crystal  space group  system  method  remark  result  experiment
Br8HfZr  P2, #3  -  PBE+D3(BJ)  -  unit cell dimension a 6.528 Å; b lattice parameter 7.811 Å; unit-cell parameter c 6.684 Å  -
Ge3Si4Sn  P-43m, #215  -  DFT (PBEsol)  -  Voigt–Reuss–Hill shear modulus 50.37 GPa; Young's modulus (Voigt–Reuss–Hill average) 123.4 GPa; energy relative to the composition-weighted average of SiSn and SiGe in their F-43m forms 28.38 meV/atom; Poisson's ratio (Hill) 0.225; empirically predicted hardness HV 7.606 GPa; polycrystalline P-wave velocity 5.870 km s⁻¹  -
BrKO3(11-20) slab  R3m, #160  14.8 Å thick layer  HSE06 hybrid DFT  -  theoretical direct gap Eg,dir 5.471 eV  -
AuK2Sb  Cmcm, #63  -  DFT (PBE)  -  unit cell dimension a 10.64 Å; b lattice parameter 7.882 Å; unit-cell parameter c 6.710 Å; mass per unit volume 4.686 g/cm^3; avg. NN distance rNN 3.133 Å; mean Au–neighbor distance (2 nearest neighbors) 2.683 Å  a = 10.459 Å (powder diffraction, on the paper's own axes)
Cu2Sb2Sr  P4/nmm, #129  neutral native Sr interstitial, 30-site supercell, all Δμ = 0 relative to the elemental phases  DFT (PBE)  doubtful: it includes the strain energy of another functional's geometry  formation energy E_f 3.8 eV  -
Al2O3  R-3  -  CHGNet 0.3.0 (machine-learned potential)  -  volume 9 A^3/atom  Al2O3 (R-3c): volume 8.47 Å³/atom (diffraction)
TiW2  Cmmm, #65  -  r2SCAN meta-GGA  -  DOS within ~0.2 eV of EF 0.892 states/eV per atom  -
CGe6Si(11-20) slab  P3m1, #156  7.6 Å thick layer  DFT-LDA  -  DOS within ~0.2 eV of EF 0.172 states/eV per atom  -
BiGaSb6Se4Te8  -  two-dimensional (2D) nanosheet  DFT (PBEsol)  -  avg. NN distance rNN 2.873 Å; out-of-plane distance between the outermost atoms 7.069 Å; unit cell dimension a 8.310 Å; b lattice parameter 14.37 Å; mean Bi–neighbor distance (6 nearest neighbors) 3.022 Å; mean Ga–neighbor distance (6 nearest neighbors) 2.774 Å  -
MoW2(110) slab  Cmme, #67  6.4 Å thick layer  DFT (PBE)  -  work function φ 4.3 eV  -
Al12Ir3Ni2Rh6Ru  Fmm2, #42  -  optB86b-vdW  doubtful: it includes the strain energy of another functional's geometry  energy relative to the composition-weighted average of Ru2Rh3NiAl6 and Ir2Rh3NiAl6 in their Pmmm forms -8.673 meV/atom  -
Ca3MnO4  C2/m  (010) surface, 6.6 Å film  DFT (PBEsol)  -  EA 1.8 eV  -
CaSe4Sn3  Pm-3m, #221  -  vdW-DF-C09  -  K0 55 GPa  -
In2S2Te  Cc, #9  -  DFT (PBEsol)  -  effective mass of electrons 0.13 m_e  -
AgAl3  C2/m  -  EAM (force field)  -  volume 17 A^3/atom  -
HfNbCN  R3m  -  MACE-MPA-0 (machine-learned potential)  -  E_f -1.1 eV per atom  -